Simulation summary

* LaVO4 (I41/a), neutral La vacancy, 48-atom cell: B3LYP calculated widest band gap in the vicinity of the Fermi level 2.745 eV, total spin magnetic moment of the cell 3 μ_B, maximum atom-resolved spin moment 0.601 μ_B; vs experiment: undoped LaVO4 (monoclinic monazite, P21/c): band gap 3.4 eV (powder, 300 K, diffuse reflectance)
* Zn2BiVO6 (P-1): HSE06 hybrid DFT calculated widest band gap in the vicinity of the Fermi level 4.268 eV, calculated energy of the lowest unoccupied state relative to the highest occupied state 4.268 eV; vs experiment: band gap 2.4 eV (powder, diffuse reflectance)
* baddeleyite-type TiO2 (P21/c): DD-PBE0 calculated widest band gap in the vicinity of the Fermi level 3.559 eV, calculated energy of the lowest unoccupied state relative to the highest occupied state 3.559 eV; vs experiment: TiO2 (anatase, I41/amd): band gap 3.2 eV
* ZnIn2GeO6 (R3), neutral He interstitial, 40-atom cell: r2SCANh calculated widest band gap in the vicinity of the Fermi level 3.136 eV, calculated energy of the lowest unoccupied state relative to the highest occupied state 3.136 eV
* tungsten molybdenum sulfide (WMoS4) (Amm2), vanadium substituting for tungsten, 25% V: HSE06+D3(BJ) calculated widest band gap in the vicinity of the Fermi level 1.084 eV, calculated energy of the lowest unoccupied state relative to the highest occupied state 0.000 eV; vs experiment: undoped WMoS4 (alloy, P63/mmc): band gap 1.4 eV (photoluminescence at ambient conditions)
* ilmenite-type ZnGeO3 (R-3), Hf substituting for Zn, 1 in 8: MS-PBEl calculated widest band gap in the vicinity of the Fermi level 1.837 eV, calculated energy of the lowest unoccupied state relative to the highest occupied state 1.106 eV
* MgMnC2O6 (R-3), neutral magnesium-on-manganese antisite defect (Mg_Mn), 40-atom cell: WC calculated widest band gap in the vicinity of the Fermi level 2.463 eV, calculated energy of the lowest unoccupied state relative to the highest occupied state 2.463 eV
* alpha-cristobalite GeO2 (P41212), titanium substituting for germanium (Ti_Ge), 1 in 8: OFR2 calculated widest band gap in the vicinity of the Fermi level 3.756 eV, calculated energy of the lowest unoccupied state relative to the highest occupied state 3.756 eV; vs experiment: undoped GeO2 (rutile, P42/mnm): band gap 4.68 eV